Computed values

According to DFT (PBE), TiNbMoN3 [Imm2] has a near-Fermi-level density of states (DOS, window half-width ≈ 0.2 eV) of 0.504 states/eV per atom. At the DFT (PBE) level, Ag3Cu3Sn2 [Pm] (+3% biaxial strain in the (001) plane) shows a near-Fermi-level density of states (DOS, window half-width ≈ 0.2 eV) of 0.296 states/eV per atom. According to LDA (VWN), NiFe [R-3m] has a near-Fermi-level density of states (DOS, window half-width ≈ 0.2 eV) of 1.231 states/eV per atom, a spin polarisation of the electronic states near the Fermi level of -46.99 % and a maximum site-projected spin moment of 2.547 μ_B. As measured, NiFe (alloy, Fm-3m) has an ordered moment of 2.6 μB (for Fe, neutron diffuse scattering). At the LDA (VWN) level, CaGa4 [I4/mmm] (on the lattice of NaGa4) shows a near-Fermi-level density of states (DOS, window half-width ≈ 0.2 eV) of 0.330 states/eV per atom. At the DFT (r2SCAN) level, Hg2WO4 [I4/mmm] shows a near-Fermi-level density of states (DOS, window half-width ≈ 0.2 eV) of 0.301 states/eV per atom. At the DFT (LDA) level, Hf2CO [R-3m] shows a near-Fermi-level density of states (DOS, window half-width ≈ 0.2 eV) of 0.262 states/eV per atom and an average Fermi velocity of 7.499 10⁵ m/s. At the vdW-DF level, Pt2Pd2GeSi3 [Pm] (-0.5% biaxial strain in the (001) plane) shows a near-Fermi-level density of states (DOS, window half-width ≈ 0.2 eV) of 0.291 states/eV per atom. According to DFT (PBE), IrCu2 [I4/mmm] has a near-Fermi-level density of states (DOS, window half-width ≈ 0.2 eV) of 0.904 states/eV per atom and an average Fermi velocity of 3.727 10⁵ m/s. At the vdW-DF-cx level, TaSbCl [P3m1] (at 6 GPa) shows a near-Fermi-level density of states (DOS, window half-width ≈ 0.2 eV) of 0.425 states/eV per atom and an average Fermi velocity of 5.543 10⁵ m/s. At the PW91 level, Ti2NbMoN4 [P3m1] shows a near-Fermi-level density of states (DOS, window half-width ≈ 0.2 eV) of 0.649 states/eV per atom. At the DFT (LDA) level, an ultrathin sheet of CrNbTe4 shows a near-Fermi-level density of states (DOS, window half-width ≈ 0.2 eV) of 0.507 states/eV per atom, a spin polarisation of the electronic states near the Fermi level of -14.98 % and a maximum site-projected spin moment of 2.623 μ_B. At the DFT (PBE) level, an ultrathin sheet of Hf2SSe2Te (+0.8% biaxial strain in its plane) (remark: doubtful) shows a near-Fermi-level density of states (DOS, window half-width ≈ 0.2 eV) of 0.089 states/eV per atom. At the DFT (r2SCAN) level, Fe4Co3Pt [Cmmm] shows a near-Fermi-level density of states (DOS, window half-width ≈ 0.2 eV) of 0.717 states/eV per atom, a spin polarisation of the electronic states near the Fermi level of -63.35 % and a maximum site-projected spin moment of 3.111 μ_B. According to DFT (PBEsol), Ga3AlN2As2 [P-4m2] (remark: doubtful) has a near-Fermi-level density of states (DOS, window half-width ≈ 0.2 eV) of 0.012 states/eV per atom. According to optB88-vdW, Si5C4Ge [R3m] (remark: doubtful) has a near-Fermi-level density of states (DOS, window half-width ≈ 0.2 eV) of 0.125 states/eV per atom. According to DFT (PBE), CeAu4Si2 [Cmmm] (+3% biaxial strain in the (100) plane) (remark: doubtful) has a near-Fermi-level density of states (DOS, window half-width ≈ 0.2 eV) of 1.295 states/eV per atom, a spin polarisation of the electronic states near the Fermi level of 69.13 % and an E_strained − E_unstrained of 17.09 meV per atom. At the DFT (LDA) level, AlAgCu2 [P-3m1] (on the lattice of NiAgCu2) (remark: doubtful) shows a near-Fermi-level density of states (DOS, window half-width ≈ 0.2 eV) of 0.276 states/eV per atom. At the DFT (PBE) level, MoCo2 [Fd-3m] shows a near-Fermi-level density of states (DOS, window half-width ≈ 0.2 eV) of 1.579 states/eV per atom, a spin polarisation of the electronic states near the Fermi level of -34.30 % and a maximum site-projected spin moment of 0.798 μ_B. According to DFT (r2SCAN), Zn3SeTe2 [P-3m1] has a near-Fermi-level density of states (DOS, window half-width ≈ 0.2 eV) of 0.319 states/eV per atom. According to DFT (LDA), NbWS2Se2 [P3m1] (-2.4% biaxial strain in the (0001) plane, other dimensions held) has a near-Fermi-level density of states (DOS, window half-width ≈ 0.2 eV) of 0.466 states/eV per atom. According to DFT (PBE), HfTi2CN2 [P3m1] (on the lattice of HfZr2CN2) has a near-Fermi-level density of states (DOS, window half-width ≈ 0.2 eV) of 0.442 states/eV per atom. According to revPBE, BiNbSe4 [Cmmm] (remark: doubtful) has a near-Fermi-level density of states (DOS, window half-width ≈ 0.2 eV) of 0.273 states/eV per atom. According to DFT (LDA), VWGe2Si2 [P4/mmm] has a near-Fermi-level density of states (DOS, window half-width ≈ 0.2 eV) of 0.353 states/eV per atom. At the DFT (PBEsol) level, CoPt2Ni2Si4 [P3m1] (-0.5% uniaxial strain along [0001]) shows a near-Fermi-level density of states (DOS, window half-width ≈ 0.2 eV) of 0.481 states/eV per atom, an E_strained − E_unstrained of 0.236 meV per atom and a uniaxial stress (tension positive) of -0.855 GPa. At the DFT (r2SCAN) level, Ru2GeSi [P4/mmm] (-2% biaxial strain in the (110) plane) shows a near-Fermi-level density of states (DOS, window half-width ≈ 0.2 eV) of 0.142 states/eV per atom, an E_strained − E_unstrained of 13.88 meV per atom and an average in-plane normal stress (+ tensile, − compressive) of -8.714 GPa. According to DFT (r2SCAN), VNb2GeSi5 [I4mm] has a near-Fermi-level density of states (DOS, window half-width ≈ 0.2 eV) of 0.327 states/eV per atom. According to DFT (PBEsol), BaO2 (barium dioxide) [I4_1/amd] (remark: doubtful) has a near-Fermi-level density of states (DOS, window half-width ≈ 0.2 eV) of 1.572 states/eV per atom. At the vdW-DF-cx level, ScSbSeTe2 [R3m] (-3% biaxial strain in the (0001) plane) (remark: doubtful) shows a near-Fermi-level density of states (DOS, window half-width ≈ 0.2 eV) of 0.040 states/eV per atom. According to RPBE, Ti5CN4 [R-3m] has a near-Fermi-level density of states (DOS, window half-width ≈ 0.2 eV) of 0.384 states/eV per atom. According to PW91, Cu (copper) has a near-Fermi-level density of states (DOS, window half-width ≈ 0.2 eV) of 0.291 states/eV per atom, an average Fermi velocity of 11.33 10⁵ m/s, a Hill shear modulus of 53.69 GPa, a VRH Young's modulus of 143.9 GPa, an elastic modulus C11 of 184.7 GPa and an elastic modulus C12 of 132.9 GPa. Experiment gives it a shear modulus of 46 GPa (298 K, annealed), a Young's modulus of 117 GPa (hard temper), a C11 of 171 GPa (single crystal, 298 K) and a C12 of 121.4 GPa (cubic, single crystal, 298 K). According to DFT (PBEsol), Nb5CN4 [R-3m] (at 20 GPa) has a near-Fermi-level density of states (DOS, window half-width ≈ 0.2 eV) of 0.408 states/eV per atom. According to DFT (r2SCAN), Ba6ZrSnO2 [P4/mmm] (+3% uniaxial strain along [001]) has a near-Fermi-level density of states (DOS, window half-width ≈ 0.2 eV) of 1.152 states/eV per atom.